## B2 CoAl in Pm-3m, #221
PBEsol results
unit-cell edge length a: 2.822 Å
calculated density: 6.345 g/cm3
mean nearest-neighbour distance: 2.444 Å
shortest Al–neighbor distance in the first coordination shell: 2.444 Å
maximum first-shell bond length around aluminum: 2.444 Å
observed: a = 2.86 Å, density 6.07 g/cm³ (pycnometric)

## NaBi in P4/mmm, at 1.5 GPa
revPBE results
D(E) averaged from about 0.2 eV below to about 0.2 eV above EF: 0.370 states/eV per atom
average vF: 10.37 10⁵ m/s

## alpha-CdSO4 in Pmn21, #31, +3% isotropic strain within the (001) plane
AM05 results
remark: without LO-TO splitting
ω_max(Γ): 1078 cm⁻¹

## SnSSe, ultrathin sheet
PBE results
remark: doubtful
ionisation energy: 6.00 eV

## tantalum niobium nitride (TaNbN2) in Imm2, #44
PBE results
formation energy from the elements: -1.20 eV per atom

## hafnium zirconium sulfide (Hf2ZrS6), ultrathin sheet, in-plane strain: +0.75%, biaxial
PBEsol results
remark: doubtful
electron effective mass: 0.45 m₀

## calcium zinc arsenide (Ca2ZnAs2) in I4/mmm, #139
r2SCAN results
remark: doubtful: it includes the strain energy of another functional's geometry
formation energy from the elements: -1.00 eV per atom

## hafnium tin oxide (HfSnO4) in Cmmm, #65, +1.6% biaxial strain in (010), no Poisson relaxation
PBEsol results
mean nearest-neighbour distance: 2.091 Å
shortest Sn–neighbor distance in the first coordination shell: 2.095 Å
maximum first-shell bond length around tin: 2.116 Å

## potassium lithium tantalum oxide (KLiTa2O6) in R3, #146, under uniaxial strain of +3% in the [0001] direction
PBEsol results
electron effective mass: 0.73 m₀

## cadmium sulfide (CdS) in P63mc, #186
Stillinger-Weber (force field) results
V/N: 24.8 Å³/atom
observed: CdS (F-43m): volume 24.81 Å³/atom (diffraction)

## hafnium platinum sulfide (HfPtS4) in P3m1, #156
rev-vdW-DF2 results
B0: 42 GPa

## silver copper bromide (AgCuBr2) in P3m1, #156, +1.5% isotropic strain within the (0001) plane
PET-OMat-S (machine-learned potential) results
V/N: 27.2 Å³/atom

## Mg2SnZnO4 in I4mm, at 6 GPa
PET-OMat-S+D3(BJ) (machine-learned potential) results
V/N: 11.1 Å³/atom

## Ti5SiN8 in F-43m, #216, -1% isotropic strain within the (001) plane
r2SCAN results
hole effective mass (harmonic mean over directions): 0.687 m₀
total energy per atom referenced to zero strain: 2.988 meV atom⁻¹
average in-plane stress (tensile positive): -4.390 GPa

## GeSiO4 in Cmmm, #65
PET-OMat-S (machine-learned potential) results
minimum optical phonon frequency ω_min at the Γ point (imaginary modes negative): 141.2 cm⁻¹

## CO2 in P6222, #180, P = 6 GPa
AM05 results
computed bandgap energy: 6.38 eV